{"formula": "CsNaOsO4", "sg": "I-4", "xc": "r²SCAN+D3(BJ)", "remark": "without LO-TO splitting", "top zone-centre optical mode [1/cm]": 900}
{"formula": "Sc3Se2S2", "sg": "#12", "case": "+2% isotropic strain within the (001) plane", "xc": "r2SCAN meta-GGA", "remark": "without LO-TO splitting", "top zone-centre optical mode [1/cm]": 300}
{"formula": "GaCuMg2Se4", "sg": "#121", "xc": "PET-OMAD-S (machine-learned potential)", "remark": "without LO-TO splitting", "top zone-centre optical mode [1/cm]": 298}
{"formula": "GaSBr", "sg": "#12", "xc": "HSE06+D3", "remark": "without LO-TO splitting", "top zone-centre optical mode [1/cm]": 367}
{"formula": "InYN2", "sg": "#31", "xc": "DFT (PBEsol)", "remark": "without LO-TO splitting", "top zone-centre optical mode [1/cm]": 569}
{"formula": "Mg5PdSn", "sg": "P4/mmm", "xc": "DFT (PBEsol)", "remark": "without LO-TO splitting", "top zone-centre optical mode [1/cm]": 292}
{"formula": "CrGe4", "sg": "#229", "xc": "DFT (PBEsol)", "remark": "without LO-TO splitting", "top zone-centre optical mode [1/cm]": 338}
{"formula": "Pb3ZnSeTe3", "sg": "Amm2", "xc": "r2SCAN meta-GGA", "remark": "without LO-TO splitting", "top zone-centre optical mode [1/cm]": 150}
{"formula": "triiron silicide (Fe3Si)", "sg": "#225", "case": "ε_[001] = -2.4%, uniaxial", "xc": "r2SCAN meta-GGA", "remark": "without LO-TO splitting", "top zone-centre optical mode [1/cm]": 350}
{"formula": "Pt2Ru", "sg": "#164", "xc": "DFT (PBEsol)", "remark": "without LO-TO splitting", "top zone-centre optical mode [1/cm]": 212}
{"formula": "strontium peroxide (SrO2)", "sg": "#71", "experiment": "SrO2 (I4/mmm): highest zone-centre phonon 865 cm⁻¹ (powder, Raman)", "xc": "DFT (PBEsol)", "remark": "without LO-TO splitting", "top zone-centre optical mode [1/cm]": 893}
{"formula": "AgK2OBr", "sg": "#123", "case": "at the lattice parameters of K2NaOBr", "xc": "MACE-MPA-0 (machine-learned potential)", "remark": "without LO-TO splitting", "top zone-centre optical mode [1/cm]": 252}
{"formula": "Cd2TlLiF4Cl2", "sg": "#107", "case": "at p = 1 GPa", "xc": "DFT (PBEsol)", "remark": "without LO-TO splitting", "top zone-centre optical mode [1/cm]": 450}
{"formula": "Sc2VC2", "sg": "C2/c", "xc": "MACE-MPA-0 (machine-learned potential)", "remark": "without LO-TO splitting", "top zone-centre optical mode [1/cm]": 652}
{"formula": "ZrSn2S5Se", "sg": "P3m1", "case": "+0.8% biaxial strain in the (0001) plane", "xc": "HSE06+D3(BJ)", "remark": "without LO-TO splitting", "top zone-centre optical mode [1/cm]": 364}
{"formula": "BiYO4", "sg": "#15", "xc": "DFT (PBEsol)", "remark": "without LO-TO splitting", "top zone-centre optical mode [1/cm]": 615}